Q: What does HSE06 hybrid DFT give for Pb2PrSbO6 (space group R-3, no. 148) (remark: 4f levels left out)?
A: The calculated E_gap is 3.98 eV.

Q: What does HSE06 hybrid DFT give for Ba15YZr4Ti12O48 (space group Cm, no. 8)?
A: The calculated E_gap is 1.02 eV.

Q: What does HSE06 hybrid DFT give for O'3-sodium nickel oxide (space group C2/m, no. 12)?
A: The calculated E_gap is 2.43 eV.

Task: estimate the r2SCAN+U result for Na2Ni3O5 (space group P-1, no. 2).
Answer: calculated E_gap 0.72 eV

Q: What does DD-RSH-CAM with spin-orbit coupling give for Cd2ZnS3 (space group Imm2)?
A: The calculated E_gap is 2.94 eV.

Q: What does r2SCAN meta-GGA give for Hf3Zn3O (space group Fd-3m, no. 227)?
A: The calculated E_gap is 0.00 eV.

Task: estimate the HSE06 hybrid DFT result for Pb3Zr2TiO9 (space group P3m1).
Answer: calculated E_gap 4.01 eV

Task: estimate the HSE06 hybrid DFT result for Sc7W12MoO48 (space group P1).
Answer: calculated E_gap 2.75 eV

Task: estimate the HSE06 hybrid DFT result for SrCd2P2 (space group P-3m1, no. 164).
Answer: calculated E_gap 1.48 eV
Measurements on SrCd2P2 (P-3m1) find a band gap of 1.29 eV (a direct gap, at 298 K, by photoluminescence, on a powder).

Q: What does HSE06 hybrid DFT give for AuHf8Ti15O48 (space group Cm, no. 8)?
A: The calculated E_gap is 2.10 eV.

Q: What does HSE06 hybrid DFT give for C6O3N6 (space group P6_3/m, no. 176)?
A: The calculated E_gap is 5.16 eV.

Task: estimate the r2SCAN meta-GGA result for Zr4Co7Ga6 (space group Im-3m).
Answer: calculated E_gap 0.00 eV

Task: estimate the HSE06 hybrid DFT result for hexagonal GST-147 (space group P-3m1, no. 164).
Answer: calculated E_gap 0.34 eV
Measurements on GeSb4Te7 (amorphous) find an optical gap of 0.5 eV (film, optical transmission).

Q: What does DD-RSH-CAM with spin-orbit coupling give for Ag2HgSiSe2S2 (space group C2)?
A: The calculated E_gap is 1.56 eV.

Q: What does HSE06 hybrid DFT give for Y2Se2S (space group Immm)?
A: The calculated E_gap is 1.85 eV.

Task: estimate the r2SCAN meta-GGA result for α-Bi2O2(SeO3) (space group Aem2).
Answer: calculated E_gap 3.43 eV

Task: estimate the HSE06 hybrid DFT result for SrTi2O5 (space group Pnma).
Answer: calculated E_gap 4.77 eV

Task: estimate the HSE06+D3 result for BeSnSb2 (space group I-42d).
Answer: calculated E_gap 0.47 eV

Q: What does evGW0 give for ZnInGaO4 (indium gallium zinc oxide) (space group R3m, no. 160)?
A: The calculated E_gap is 3.94 eV.
As measured, ZnInGaO4 (R-3m) has a band gap of 3.5 eV (single crystal).

Task: estimate the HSE06 hybrid DFT result for AgMg2AlSe4 (space group Pmn2_1, no. 31).
Answer: calculated E_gap 3.05 eV

Task: estimate the r2SCAN meta-GGA result for ScInS3 (space group Fddd, no. 70).
Answer: calculated E_gap 1.83 eV

Q: What does HSE06 hybrid DFT give for TlSbTe2 (thallium antimony telluride) (space group R-3m, no. 166)?
A: The calculated E_gap is 0.32 eV.

Task: estimate the HSE06 hybrid DFT result for AgAlTeSe (space group Cc, no. 9).
Answer: calculated E_gap 2.15 eV

Q: What does r2SCAN meta-GGA give for Ag2CdSiSe4 (space group Pmn2_1, no. 31)?
A: The calculated E_gap is 0.88 eV.

Q: What does HSE06 hybrid DFT give for cubic pyrochlore calcium pyrotantalate?
A: The calculated E_gap is 3.85 eV.

Q: What does DD-r2SCANH with spin-orbit coupling give for K3AuSe2 (space group R-3c, no. 167)?
A: The calculated E_gap is 4.09 eV.

Q: What does DD-r2SCANH with spin-orbit coupling give for SiTeS (space group P2_1/c, no. 14)?
A: The calculated E_gap is 2.59 eV.

Q: What does HSE06 hybrid DFT give for K2GeSe3 (space group P-1, no. 2)?
A: The calculated E_gap is 2.67 eV.

Q: What does HSE06 hybrid DFT give for beta-Gd2B4O9?
A: The calculated E_gap is 7.21 eV.

Task: estimate the r2SCAN+rVV10 result for VCoP (space group Pnma).
Answer: calculated E_gap 0.00 eV

Task: estimate the an optimally tuned hybrid with spin-orbit coupling result for 2H-copper scandium oxide (space group P6_3/mmc, no. 194).
Answer: calculated E_gap 4.25 eV
Experimentally, CuScO2 (phase not stated) has an optical gap of 3.3 eV.

Q: What does HSE06 hybrid DFT give for Cs2CaSe2 (space group Ibam, no. 72)?
A: The calculated E_gap is 3.19 eV.